First-principles data

TiSe2O7 (space group P3, trigonal); r2SCAN+rVV10 (remark: without LO-TO splitting); highest phonon wavenumber at q = 0 (without LO–TO splitting) 976 cm^-1
rhombohedral CsGeCl3; r2SCAN+rVV10 (remark: without LO-TO splitting); highest phonon wavenumber at q = 0 (without LO–TO splitting) 228 cm^-1; vs experiment: highest zone-centre phonon 237 cm⁻¹ (powder, unpolarised Raman)
BaPb2F6 (space group I4/mmm); r2SCAN+rVV10 (remark: without LO-TO splitting); highest phonon wavenumber at q = 0 (without LO–TO splitting) 338 cm^-1
Mg3ZnTe4 (space group I-42m); r2SCAN meta-GGA (remark: without LO-TO splitting); highest phonon wavenumber at q = 0 (without LO–TO splitting) 274 cm^-1
VKO3 (space group Pbcm, orthorhombic); r2SCAN meta-GGA (remark: without LO-TO splitting); highest phonon wavenumber at q = 0 (without LO–TO splitting) 1001 cm^-1
Th4(B12O20)(PO4)4 (space group P-1); r2SCAN meta-GGA (remark: without LO-TO splitting); highest phonon wavenumber at q = 0 (without LO–TO splitting) 1577 cm^-1
NaC4N3 (space group R-3c, rhombohedral); r2SCAN meta-GGA (remark: without LO-TO splitting); highest phonon wavenumber at q = 0 (without LO–TO splitting) 2283 cm^-1
spinel ZnY2Se4; r2SCAN+rVV10 (remark: without LO-TO splitting); highest phonon wavenumber at q = 0 (without LO–TO splitting) 244 cm^-1
PbAgF3 (space group R3c, rhombohedral); r2SCAN meta-GGA (remark: without LO-TO splitting); highest phonon wavenumber at q = 0 (without LO–TO splitting) 328 cm^-1
Na3CaW4O7N5 (space group P1); r2SCAN+rVV10 (remark: without LO-TO splitting); highest phonon wavenumber at q = 0 (without LO–TO splitting) 1077 cm^-1
Pb2SnF6 (space group P21/m); r2SCAN+rVV10 (remark: without LO-TO splitting); highest phonon wavenumber at q = 0 (without LO–TO splitting) 401 cm^-1
LuOI (space group C2/m, monoclinic); r2SCAN+D4 (remark: without LO-TO splitting); highest phonon wavenumber at q = 0 (without LO–TO splitting) 551 cm^-1